Crystal  Symmetry  Case  measured  Theory  Remark  Result
As$_{2}$S$_{3}$  -  free-standing 2D crystal, uniaxial strain ε$_{yy}$ = +1%, y in-plane and ⊥ shortest lattice vector  -  PET-MAD-S 1.6 (machine-learned potential)  doubtful: it relaxed to a cell whose proportions differ from the given one's by over 8%  lowest optical phonon at the zone centre (negative if imaginary) 33.46 cm⁻¹
TaWN2  Pmm2  -1.5% biaxial strain in the (100) plane  -  DFT-r2SCAN  -  computed band gap 0.00 eV
Sn$_{4}$S$_{5}$Se$_{3}$  P3m1  -3% equibiaxial strain in (0001)  unstrained SnS1.25Se0.75 (alloy, P-3m1): optical gap = 1.71 eV (300 K, piezoreflectance)  PBE+D3(BJ)  doubtful: the gap is so narrow that the bands may be crossed or inverted  computed band gap 0.03 eV
AgAuNi$_{4}$Sn$_{4}$  Pm  +1.2% [010] uniaxial strain  -  DFT (LDA)  -  lattice constant a 5.226 Å; lattice constant b 4.264 Å; lattice constant c 7.269 Å; density 10.40 g/cm³; mean distance to the nearest neighbour 2.542 Å; shortest distance from Ni to its first shell of neighbours 2.461 Å
Mo3ReS8  Imm2  +0.5% biaxial strain in the (010) plane  -  PBE+D3(BJ)  -  volume 17.3 Å³ per atom
Al$_{4}$SbPAs$_{2}$  Pm  -  -  DFT-PBEsol  -  volume 23.8 Å³ per atom
HfZr$_{3}$O$_{8}$  Pmm2  shear strain of +6.75% between the [100] and [010] directions  -  SevenNet-0 (machine-learned potential)  -  energy relative to the unstrained cell 23.80 meV/atom; shear stress 9.725 GPa
Rb$_{2}$Mg$_{8}$YLuSb$_{8}$  C2/m  -  -  TPSS  -  mean electron mass 0.28 electron masses
HgZnSe$_{2}$  P6$_{3}$mc  -  -  DFT-PBEsol  -  lattice constant a 4.147 Å; lattice constant c 13.75 Å; density 6.878 g/cm³; mean distance to the nearest neighbour 2.503 Å
alpha-quartz SiO$_{2}$  -  -1% equibiaxial strain in (0001)  unstrained SiO2 (P3221): volume = 12.55 Å³/atom (diffraction)  DFT-PBEsol  -  volume 12.7 Å³ per atom
Bi2Se3  Pnma  -  volume = 28.11 Å³/atom (diffraction)  PBE+D3(BJ)  -  volume 27.4 Å³ per atom
cubic CsPbF3  Pm-3m  +0.75% biaxial strain in the (001) plane  -  HSE06@PBE  -  computed band gap 4.01 eV
Ga$_{3}$B$_{3}$N$_{5}$P  P$\bar{6}$m2  -  -  rev-vdW-DF2  -  volume 13.7 Å³ per atom
Zr$_{4}$GeSb$_{7}$  Pm  -  -  DFT (LDA)  -  density of states within about 0.4 eV of the Fermi level 0.305 states/eV per atom
ScGaAlInO$_{6}$  R3  -0.75% [0001] uniaxial strain  -  SevenNet-0+D3(BJ) (machine-learned potential)  -  volume 10.7 Å³ per atom
Hg$_{5}$S$_{2}$Se$_{3}$  I$\bar{4}$m2  -  -  DFT-PBE  -  density 7.414 g/cm³; mean distance to the nearest neighbour 2.651 Å; lattice constant a 4.359 Å; lattice constant c 30.74 Å; mean distance from the Hg site to its 4 nearest neighbours 2.668 Å
VPtTe4  P2/m  -  -  DFT-r2SCAN  doubtful: it includes the strain energy of another functional's geometry  energy of formation -0.39 eV per atom
ScHF$_{2}$  P4/mmm  -  -  DFT-PBEsol  -  hole mass (harmonic mean over directions) 0.655 m_e
CoNiGe$_{2}$  Pmn2$_{1}$  -1% equibiaxial strain in (001)  -  PET-OMAD-S (machine-learned potential)  -  volume 12.8 Å³ per atom
Ag$_{4}$Br$_{3}$Cl  Pm$\bar{3}$m  -  -  DFT-PBE  -  computed band gap 0.62 eV
NbP  P63/mmc  -  NbP (I41md): bulk modulus = 207 GPa (synchrotron XRD in a diamond anvil cell)  PET-MAD-S 1.6 (machine-learned potential)  -  bulk modulus 171 GPa
TaNbP2  Imm2  -  -  PET-OMat-S (machine-learned potential)  without LO-TO splitting  top optical phonon 382 cm⁻¹
In2GaScN4  P3m1  -  -  MACE-MPA-0 (machine-learned potential)  -  volume 14.6 Å³ per atom
Tl  P63/mmc  +1% biaxial strain in the (0001) plane, other dimensions held  -  PET-OMAD-S (machine-learned potential)  -  lowest optical phonon at the zone centre (negative if imaginary) 25.56 cm⁻¹